DFT results

KPb2Cl5 (space group P21/c)
functional: r²SCAN
remark: it relaxed far from the starting structure
aggregate shear modulus: 12.2 GPa
effective isotropic Young modulus Y: 31.4 GPa
C11: 44.8 GPa
C12: 17.9 GPa
C13: 20.8 GPa
C33: 39.4 GPa
observed: shear modulus 11.1 GPa (monoclinic, G55 component), Young's modulus 24.9 GPa (single crystal, E2, along axis 2, approximate)

CaGeO3 perovskite (space group Pnma)
functional: GGA-PBE
aggregate shear modulus: 99.1 GPa
effective isotropic Young modulus Y: 248 GPa
orientation-averaged Poisson's ratio: 0.250
C11: 284 GPa
C12: 104 GPa
C13: 95.8 GPa
observed: shear modulus 109.5 GPa (ultrasonic interferometry with synchrotron X-rays)

Ni3Si (space group Pm-3m)
functional: r2SCAN0
aggregate shear modulus: 128 GPa
effective isotropic Young modulus Y: 332 GPa
orientation-averaged Poisson's ratio: 0.296
C11: 376 GPa
C12: 218 GPa
C13: 218 GPa
observed: Young's modulus 139.3 GPa

TbB4 (space group P4/mbm)
functional: revPBE
aggregate shear modulus: 140 GPa
effective isotropic Young modulus Y: 330 GPa
orientation-averaged Poisson's ratio: 0.183
C11: 432 GPa
C12: 75.5 GPa
C13: 33.1 GPa